According to r2SCAN+U, K3FeO4 (space group Fmm2) has an energy of formation of -1.5 eV per atom.
At the r2SCAN+rVV10 level, CuYCaBr6 (space group C2) shows an energy of formation of -1.7 eV per atom.
At the the study of a defect (r2SCAN, against HSE06's band edges, with one trapped carrier's self-interaction removed) level, N replacing O (N_{O}) in Pb2K2O3 (space group I213) shows a defect's formation energy in mid-gap, under the growth that favours it of 2.56 eV, a peak energy of the acceptor's emission of 0.97 eV and a defect's classical barrier to capture of 0.52 eV.
According to r2SCAN+rVV10, CaBaNa2As2 (space group P4/nmm) has an energy of formation of -1.0 eV per atom.
According to r²SCAN, AlOs (space group Pm-3m) has a volume of 13 Å³ per atom.
At the GGA-PBEsol level, B2 LiMg (space group Pm-3m) shows a theoretical band gap of 0.0 eV.
At the HSE level, Cd2Cs3Cl2F5 (space group I4/mmm) shows a theoretical band gap of 5.1 eV.
According to GGA-PBE, the Si(O)(O)–O–Si dimer capped with H (left) and CCH (right) at a strain of −2% has a strain and crowding energy of 0.82 eV per dimer.
According to VASP (PBEsol with hybrid band edges), WSe2 with 10% WS2, doped with 10^17.5 cm⁻³ Nb, grown at 1025 °C with anion share 0.7 has a log10 of the holes per cm³ of 17.01, a log10 of the solubility per cm³ of 20.76 and a supersaturation of -1.48 eV.
According to DD-RSH-CAM, with the vacuum from r2SCAN, B3 beryllium telluride(110) surface has an ionisation energy by DD-RSH-CAM at the most stable face of 5.78 eV and an electron affinity by DD-RSH-CAM of 2.87 eV.
At the GGA-PBE level, YScNi2 (space group Fm-3m) shows a volume of 18 Å³ per atom.
According to HSE, calcium indate (space group Fd-3m) has a theoretical least direct gap of 3.56 eV. Experiment gives CaIn2O4 (orthorhombic, Pnma) a band gap of 3.88 eV (powder, diffuse reflectance).